Computed values

DFT-r2SCAN run on HfSn3Se6S2, ultrathin sheet, biaxial in-plane strain ε = +1.5% finished: conduction band minimum below the vacuum level = 5.92 eV
DFT-r2SCAN run on HfWSiGe [Pmmm] finished: DOS within ~0.4 eV of EF = 0.481 states/eV per atom
PBEsol+D3 run on Al3PAsSb [P3m1] finished: enthalpy of formation = -0.32 eV atom⁻¹
vdW-DF-cx run on wurtzite gallium phosphide finished: frequency of the lowest Γ-point optical mode (negative values denote imaginary frequencies) = 70.51 1/cm
DFT-r2SCAN run on cadmium telluride (CdTe), uniaxial strain ε = +1.6% along [001] finished: frequency of the lowest Γ-point optical mode (negative values denote imaginary frequencies) = 134.7 1/cm
DFT-PBEsol run on 4H-silicon carbide, +0.8% biaxial strain parallel to (0001) finished: volume = 10.5 Å^3/atom; vs lab value: unstrained SiC (R3m): volume = 10.33 Å³/atom (diffraction)
DFT (LDA) run on CdHgS2 [R3m] finished: enthalpy of formation = -0.47 eV atom⁻¹
HSE06@PBE run on CsCl-type rubidium iodide [Pm-3m], lattice parameters set to KI values finished: theoretical Eg (direct) = 4.819 eV; vs lab value: unstrained RbI (rocksalt, Fm-3m): band gap = 6.1 eV